Computed values

When Sb3AsO4F4 (No. 1) is calculated with r2SCAN+D3(BJ) (remark: doubtful: it relaxed to a cell whose proportions differ from the given one's by over 8%), the volume is 16.6 Å3/atom.
We ran DFT-PBEsol on Pt5InP (No. 123) and found that its average DOS within approximately ±0.2 eV of the Fermi level is 0.181 states/eV per atom.
We ran PET-OMat-S (machine-learned potential) on Cs2AuInH6 (No. 8) and found that its frequency of the lowest Γ-point optical mode (negative values denote imaginary frequencies) is 33.76 cm⁻¹.
We ran PET-OMat-S (machine-learned potential) on AlAs (+1.5% biaxial strain in the (110) plane) and found that its direction-averaged lattice contribution to the thermal conductivity at room temperature is 72.40 W/m·K and its average lattice thermal conductivity of the isotopically pure crystal at room temperature is 72.40 W/m·K. Experiment gives unstrained AlAs (zincblende, F-43m) a thermal conductivity of 0.8 W/(cm K).
We ran r2SCAN+rVV10 on MgZn3S2Se2 (No. 160) and found that its E_form is -1.08 eV/atom.
We ran DFT-HSE06 on TaNb2 (No. 63) and found that its frequency of the lowest Γ-point optical mode (negative values denote imaginary frequencies) is 90.01 cm⁻¹.
We ran LC-ωPBE on Sr3V2O8 (No. 166) (+3% biaxial strain in the (10-10) plane) and found that its computed band gap is 10.70 eV. In the lab, unstrained Sr3V2O8 (R-3m) shows an optical gap of 3.75 eV (powder, diffuse reflectance edge).
We ran DFT-PBEsol on Mg3YAu4 (P4/mmm) (on the lattice of Mg3YPd4) and found that its average DOS within approximately ±0.2 eV of the Fermi level is 0.396 states/eV per atom.